{"formula": "Ta3B2", "sg": "P4/mbm", "xc": "AM05", "enthalpy of formation [eV atom⁻¹]": -0.73}
{"formula": "cubic PbCoFeMo", "sg": "F-43m, no. 216", "xc": "DFT-PBEsol", "enthalpy of formation [eV atom⁻¹]": 0.50}
{"formula": "cubic InPdRhY", "sg": "F-43m, no. 216", "xc": "DFT (r2SCAN)", "enthalpy of formation [eV atom⁻¹]": -0.81}
{"formula": "cubic AlNb3C", "sg": "Pm-3m, no. 221", "xc": "PET-OMat-S (machine-learned potential)", "enthalpy of formation [eV atom⁻¹]": -0.20}
{"formula": "SrGa2Se4", "sg": "I422", "xc": "r2SCAN+D4", "enthalpy of formation [eV atom⁻¹]": -1.22}
{"formula": "cubic GaInHfY", "sg": "F-43m, no. 216", "xc": "rev-vdW-DF2", "remark": "doubtful: it includes the strain energy of another functional's geometry", "enthalpy of formation [eV atom⁻¹]": -0.28}
{"formula": "orthorhombic Ge2Sn3Si2C", "sg": "Amm2, no. 38", "xc": "hybrid DFT (HSE06)", "enthalpy of formation [eV atom⁻¹]": 0.56}
{"formula": "cubic MoNb2Ti", "sg": "Fm-3m, no. 225", "xc": "hybrid DFT (HSE06)", "remark": "doubtful: it includes the strain energy of another functional's geometry", "enthalpy of formation [eV atom⁻¹]": 0.01}
{"formula": "orthorhombic LaBrI2", "sg": "Cmcm, no. 63", "xc": "rVV10", "enthalpy of formation [eV atom⁻¹]": -2.07}
{"formula": "trigonal ordered TiS0.5Se1.25Te0.25", "sg": "P3m1, no. 156", "xc": "r2SCAN+rVV10", "enthalpy of formation [eV atom⁻¹]": -1.32}
{"formula": "hexagonal InTe", "sg": "P-6m2, no. 187", "xc": "rVV10", "enthalpy of formation [eV atom⁻¹]": -0.29, "lab value": "InTe (I4/mcm): formation enthalpy = -71.2 kJ/mol (298.15 K, direct synthesis in a calorimetric bomb)"}
{"formula": "monoclinic ordered SiS0.5Te1.5", "sg": "Cm, no. 8", "xc": "r2SCAN+rVV10", "enthalpy of formation [eV atom⁻¹]": -0.22}
{"formula": "hexagonal AlTi4GeN2", "sg": "P-6m2, no. 187", "xc": "SOGGA11", "enthalpy of formation [eV atom⁻¹]": -1.23}
{"formula": "orthorhombic InLa", "sg": "Imma, no. 74", "xc": "PET-MAD-S 1.6 (machine-learned potential)", "enthalpy of formation [eV atom⁻¹]": -0.58}
{"formula": "B19 PtNb", "xc": "DFT (LDA)", "enthalpy of formation [eV atom⁻¹]": -0.69}
{"formula": "orthorhombic Bi2Sr2O7", "sg": "Imma, no. 74", "xc": "SevenNet-0 (machine-learned potential)", "enthalpy of formation [eV atom⁻¹]": -1.75}
{"formula": "tetragonal GaYO2S", "sg": "P4mm, no. 99", "xc": "optB88-vdW", "enthalpy of formation [eV atom⁻¹]": -2.66}
{"formula": "orthorhombic AgLi3Ba4As4", "sg": "Imm2, no. 44", "xc": "MS1", "remark": "doubtful: it includes the strain energy of another functional's geometry", "enthalpy of formation [eV atom⁻¹]": -1.03}
{"formula": "Ge5SSeTe3", "sg": "Cm", "xc": "optB88-vdW", "remark": "doubtful: it includes the strain energy of another functional's geometry", "enthalpy of formation [eV atom⁻¹]": -0.16}
{"formula": "ScSeCl", "sg": "F-43m", "xc": "hybrid DFT (HSE06)", "enthalpy of formation [eV atom⁻¹]": -1.77}
{"formula": "tetragonal Sn4AuAgCa6", "sg": "I4/mmm, no. 139", "xc": "PET-OMat-S (machine-learned potential)", "enthalpy of formation [eV atom⁻¹]": -0.61}
{"formula": "monoclinic LuSrO4", "sg": "Cm, no. 8", "xc": "hybrid DFT (HSE06)", "enthalpy of formation [eV atom⁻¹]": -2.23}
{"formula": "rhombohedral Al2MgTe4", "sg": "R-3m, no. 166", "xc": "PET-OMat-S+D3(BJ) (machine-learned potential)", "enthalpy of formation [eV atom⁻¹]": -0.49}
{"formula": "Hf2Co3Al", "sg": "R-3m", "xc": "RPA@r2SCAN", "enthalpy of formation [eV atom⁻¹]": -0.40}